Calculated properties

HSE run on Rb₂N₃I (space group P4/mbm) finished: calculated band gap = 5.12 eV
HSE run on CuAg2O (space group C2/m) finished: calculated band gap = 0.00 eV
GGA-PBEsol run on Mg₂CdHgZn₂Te₆ (space group P2), +1.2% (001) biaxial strain finished: calculated band gap = 0.31 eV
TM run on V5Si (space group R-3m), on the lattice of Ti5Si finished: calculated band gap = 0.00 eV
HSE run on BaCa3S4 (space group Cmmm) finished: calculated band gap = 3.21 eV
r²SCAN+D3(BJ) run on AgNaSn₂Cl₆ (space group R3) finished: calculated band gap = 3.75 eV
GGA-PBEsol run on CuRh2 (space group P-3m1) finished: calculated band gap = 0.00 eV
HSE run on Ag₂TaNb₅O₁₆ (space group P1) finished: calculated band gap = 3.03 eV
r²SCAN run on Al5AsSb4 (space group R3m), -0.8% biaxial strain in the (0001) plane finished: calculated band gap = 0.84 eV
r²SCAN run on LuB (space group P2₁/m) finished: calculated band gap = 0.00 eV
SOGGA run on Ag₂CdSiSe₃Te (space group Cm), +1.5% (100) biaxial strain finished: calculated band gap = 0.25 eV
GW (G₀W₀@PBE) run on GaAl₃N₄ (space group R3m), -1% (0001) biaxial strain finished: calculated band gap = 4.01 eV [measured: Al0.75Ga0.25N (alloy, wurtzite, P63mc): band gap = 5.25 eV (film, 300 K, deep-UV photoluminescence)]
GGA-PBEsol run on CoWMo₆ (space group C2/m) (remark: not the ground state) finished: calculated band gap = 0.00 eV
WC run on IrGe₂ (space group Pnnm) finished: calculated band gap = 0.00 eV
r²SCAN run on AgAlO2 (space group P63/mmc), -0.75% biaxial strain in the (11-20) plane finished: calculated band gap = 1.97 eV [measured: unstrained AgAlO2 (β, cristobalite type): band gap = 2.83 eV]
r²SCAN0 run on YRhTe (space group F-43m), -2.4% biaxial strain in the (111) plane finished: calculated band gap = 1.63 eV
HSE run on In₂CdF₄ (space group I4/mmm), +2.4% (001) biaxial strain finished: calculated band gap = 1.32 eV
evGW0@r²SCAN run on BaBO3 (space group P1), at 1.5 GPa finished: calculated band gap = 5.87 eV
LDA run on CsK₂Tl₃I₆ (space group Cm) finished: calculated band gap = 2.54 eV
DSH run on Ba₃Ga₂O₆ (space group I4/mmm) finished: calculated band gap = 3.84 eV
B3PW91 run on NaScO2 (space group R3m) finished: calculated band gap = 6.18 eV
HSE run on Hf₃MoC₂Si₂ (space group P3m1) finished: calculated band gap = 0.00 eV
HSEsol+SOC run on IrCuSn₄ (space group P4/mmm) finished: calculated band gap = 0.00 eV
GGA-PBEsol run on cubic rhenium trioxide, uniaxial strain ∥ [111]: +1.5% finished: calculated band gap = 0.00 eV [measured: unstrained ReO3 (Pm-3m): band gap = 0 eV (a metal, no gap)]